## AgAlSe2 (P3m1), -1% biaxial strain in the (0001) plane
r²SCAN results
lattice constant a: 3.683 angstrom
unit-cell edge length c: 7.172 angstrom
mass per unit volume: 5.772 g cm⁻³
average nearest-neighbor distance ⟨d_NN⟩: 2.538 angstrom
min. Ag–1NN distance: 2.536 angstrom
longest Ag–X distance (X = first-shell neighbor): 2.791 angstrom
experimental value: unstrained AgAlSe2 (chalcopyrite, I-42d): density 5.07 g/cm³ (X-ray)

## ZrTaRu2 (P4/mmm)
SevenNet-0 (machine-learned potential) results
bulk modulus B: 170 GPa

## AuZn5 (P-62m), under biaxial strain of -1% in the (0001) plane
HSE results
remark: without LO-TO splitting
top zone-centre optical mode: 198 cm⁻¹

## Ti4Co3Cu (Pmmm)
WC results
remark: doubtful: the result may owe much to the strain of another method's geometry
largest atomic spin magnetic moment: 0.719 Bohr magnetons

## La4GaPS2 (P2/m)
r²SCAN+SOC results
V/N: 28 Å^3/atom

## YAl3O6 (R3), [0001] axis strained uniaxially by +0.75%
HISS results
calculated direct band gap: 8.188 eV
energy relative to the unstrained structure: 0.479 meV per atom
stress along the uniaxial loading direction (positive for tension): 2.248 GPa

## CsLiZnTe2 (I-4m2)
PET-OMat-S (machine-learned potential) results
lowest optical-branch frequency at the BZ center (negative for an imaginary mode): 44.55 cm⁻¹

## ordered Sc2Hf0.5Ti0.5Co3 (I4/mmm)
GGA-PBEsol results
net magnetization: 0.2 μB per atom

## InGa3N4 (Pm)
GW (G₀W₀@r²SCAN) results
calculated direct band gap: 2.205 eV
experimental value: InGa3N4 (alloy, P63mc): band gap 2.55 eV (film, 105 nm, 295 K, optical transmission)

## Mg3Y3Zn2Al (P-62m)
HSEsol results
remark: without LO-TO splitting
top zone-centre optical mode: 313 cm⁻¹

## SrAg5 (P6/mmm), -3% biaxial strain in the (11-20) plane
SCAN+rVV10 results
V/N: 21 Å^3/atom
experimental value: unstrained SrAg5 (P6/mmm): volume 21.47 Å³/atom (diffraction)

## AlBP2 (R3m), at 1.5 GPa
N12-SX results
calculated bandgap: 1.3 eV

## Pb2CrSbO6 (C2/m)
r²SCAN results
lowest optical-branch frequency at the BZ center (negative for an imaginary mode): 24.80 cm⁻¹

## KLaPo2 (P63/mmc)
GGA-PBEsol results
CBM effective mass: 0.53 mₑ

## NaLiGeF6 (P312)
PET-MAD-S 1.6 (machine-learned potential) results
polycrystalline shear modulus in the Voigt-Reuss-Hill approximation: 23.17 GPa
aggregate Young's modulus Y (VRH): 58.06 GPa
C11: 83.31 GPa
C12: 29.76 GPa
C13: 21.45 GPa
C33: 52.09 GPa

## Ti2InSb3 (P-4m2)
OFR2 results
V/N: 21 Å^3/atom